Crystal  Space group  Case  Theory  Result  experiment
Cu2Ir2NiRu3  #21  -  PET-OMat-S (machine-learned potential)  G_Hill 100.9 GPa; VRH Young's modulus 265.6 GPa; Poisson's ratio from the Hill-averaged bulk and shear moduli 0.317; longitudinal sound velocity v_l (polycrystalline) 5.235 km s⁻¹; transverse acoustic velocity v_T in polycrystalline form 2.712 km s⁻¹; Debye temperature from elastic constants 382.3 K  -
quartz (O2Si)  #154  -  HSE06@PBE  calculated bandgap energy 7.67 eV  band gap 8.9 eV (hexagonal, direct)
Mo5Ta  #10  [010] axis strained uniaxially by -1.5%  DFT-PBE  calculated bandgap energy 0.00 eV  -
CsCuBr3  C2221  -0.5% biaxial strain in the (010) plane  DFT (r2SCAN)  volume 31.2 Å³ per atom  unstrained CsCuBr3 (C2221): volume 30.98 Å³/atom (diffraction)
SnHfSiO6  P2  +1% uniaxial strain along [010]  DFT-PBEsol  length of lattice vector a 5.570 Å; unit cell dimension b 6.373 Å; length of lattice vector c 5.690 Å; calculated density 3.885 g/cm³; average nearest-neighbor distance 1.761 Å; smallest first-neighbour distance of silicon 1.626 Å  -
FePtPdNi  Pmmm  +1% uniaxial strain along [010]  DFT (LDA)  D(E) averaged from about 0.2 eV below to about 0.2 eV above E_F 0.931 states/eV per atom; Fermi velocity averaged over the Fermi surface 2.984 10⁵ m/s; spin polarization near the Fermi level -54.68 %; largest single-site spin moment (m_max) 3.125 μB  -
TiTaRu2  P4/mmm  at 2 GPa  DFT (r2SCAN)  volume 15.0 Å³ per atom  -
CuGaOTe  #156  at 3 GPa  DFT-PBEsol  volumetric strain -3.807 %  -